GGA-PBE run on MgCdZn3Se5 in R3m finished: computed band-gap energy = 0.92 eV
HSE06@PBE run on InGa3N4 in Amm2 finished: computed band-gap energy = 1.73 eV; vs expt.: InGa3N4 (alloy, P63mc): band gap 2.55 eV (film, 105 nm, 295 K, optical transmission)
r²SCAN run on WO3 in P1, -2.25% biaxial strain in the (001) plane finished: computed band-gap energy = 2.87 eV; vs expt.: unstrained WO3 (phase not stated): band gap 2.7 eV (indirect, approximate)
HSE run on Cd2SSe in P3m1, +3% uniaxial strain along [0001], other dimensions held finished: computed band-gap energy = 1.20 eV
HSE run on MgZnSi2N4 in Pc finished: computed band-gap energy = 5.00 eV
GW (G0W0 from LDA) run on MgCl2 in P42/mnm, +2% biaxial strain in the (001) plane finished: computed band-gap energy = 7.05 eV; vs expt.: unstrained MgCl2 (R-3m): band gap 9.2 eV
GGA-PBE run on MnGe4Se2Te3 in I4mm, +1% uniaxial strain along [001] finished: computed band-gap energy = 0.00 eV
r²SCAN run on PtSSe, 2D sheet, -3% biaxial strain in its plane finished: computed band-gap energy = 1.63 eV
LDA (VWN) run on FeCo2Ni in Pmm2, on the lattice of FeCo2Pd finished: computed band-gap energy = 0.00 eV
GLLB-SC run on normal spinel MgIn2O4, at 1.5 GPa finished: computed band-gap energy = 4.34 eV
HSE06@PBE run on MgO in Fm-3m, -1.6% biaxial strain in the (111) plane finished: computed band-gap energy = 6.46 eV; vs expt.: unstrained MgO (rock salt, Fm-3m): band gap 7.83 eV
HSE run on Lu4C2TeSe in R3m finished: computed band-gap energy = 0.49 eV